Computed values

zinc-blende ZnS (F-43m) was studied in PBE, where its atomic volume equals 20.1 Å³ per atom. In experiments on it, the volume is 20.51 Å³/atom (diffraction).

Within PBEsol, LiBGeO₄ (I-4) ((001)-plane biaxial strain: +1.6%, cell clamped out of plane) is found to have a m_e* of 0.58 m_e.

GaBP2 (R3m) was studied in PBEsol, where its aggregate shear-wave velocity V_S equals 4.612 km s⁻¹ and its θ_D from the mean sound velocity equals 607.1 K.

Within PBEsol, rock-salt YS (Fm-3m) (remark: doubtful) is found to have an electron-phonon coupling parameter of 0.603.

KVF₃ (Pm-3m) (in the KMgF₃ lattice) was studied in PBE+U, where its magnetic moment per atom equals 0.60 μB/atom.

Within PBEsol, wurtzite AlN (P63mc) (+2% uniaxial strain along [11-20]) is found to have an average lateral strain of -0.527 %.

Within PET-OMAD-S (machine-learned potential), AlB3As4 (P-43m) is found to have an isotropic aggregate V_P of 6.574 km s⁻¹, an aggregate shear-wave velocity V_S of 3.892 km s⁻¹ and a θ_D from the mean sound velocity of 510.5 K.

Within PBEsol, GaBPSb (P3m1) (+3% isotropic strain within the (0001) plane) (remark: without LO-TO splitting) is found to have a highest phonon wavenumber at q = 0 (without LO–TO splitting) of 651 cm^-1.